ThOS [P4/nmm] by DFT-HSE06 -> theoretical smallest direct gap 1.99 eV, ρ_calc 8.80 g/cc, ΔE vs. competing phases -98 meV per atom; vs expt.: optical gap = 2.22 eV (at an unstated temperature, by optical absorption, on a single crystal), density = 8.78 g/cm³ (tetragonal)